Calculations on a two-dimensional structure of In$_3$AlGa$_2$Se$_3$Te$_3$ with PET-OMat-S (machine-learned potential) yield a ΔE$_f$ of -0.41 eV atom⁻¹. Calculations on HfNb2CN2 (Immm) with PBEsol yield a ΔE$_f$ of -1.25 eV atom⁻¹. Calculations on Pt$_3$Au (Pm$\bar{3}$m, No. 221) with PBE yield a ΔE$_f$ of 0.06 eV atom⁻¹. With PET-OMAD-S (machine-learned potential), we obtain for Ge$_2$Si (Imma, No. 74) a ΔE$_f$ of 0.01 eV atom⁻¹. With r2SCAN, we obtain for rutile titanium dioxide (P4$_2$/mnm, No. 136) (remark: doubtful: it includes the strain energy of another functional's geometry) a ΔE$_f$ of -3.33 eV atom⁻¹. When it is measured, the formation enthalpy is -944.75 kJ/mol (rutile, 298.15 K, oxygen combustion calorimetry). With PET-OMat-S (machine-learned potential), we obtain for Cu$_2$Ag$_2$In$_3$Sn (Pmm2, No. 25) a ΔE$_f$ of 0.04 eV atom⁻¹. With r2SCAN+rVV10+SOC, we obtain for In$_2$Ga$_2$Te$_3$S (R3m, No. 160) (remark: doubtful: it includes the strain energy of another functional's geometry) a ΔE$_f$ of -0.39 eV atom⁻¹. Calculations on a sheet of Bi2BrI3Cl2 with PET-MAD-S 1.6+D3(BJ) (machine-learned potential) yield a ΔE$_f$ of -0.90 eV atom⁻¹. Calculations on AlB2-type MgB2 (P6/mmm) with r2SCAN (remark: doubtful: it includes the strain energy of another functional's geometry) yield a ΔE$_f$ of -0.19 eV atom⁻¹. Experiment gives MgB2 (P6/mmm) a formation enthalpy of -51.5 kJ/mol (calorimetry). With PET-OMAD-S (machine-learned potential), we obtain for GeSi$_4$ (C2, No. 5) a ΔE$_f$ of 0.01 eV atom⁻¹. With LDA, we obtain for BNbO$_4$ (I4$_1$/amd, No. 141) (remark: doubtful: it includes the strain energy of another functional's geometry) a ΔE$_f$ of -3.01 eV atom⁻¹. Calculations on EuPbS$_2$ (R$\bar{3}$m, No. 166) with r2SCAN (remark: doubtful: it includes the strain energy of another functional's geometry) yield a ΔE$_f$ of -1.56 eV atom⁻¹.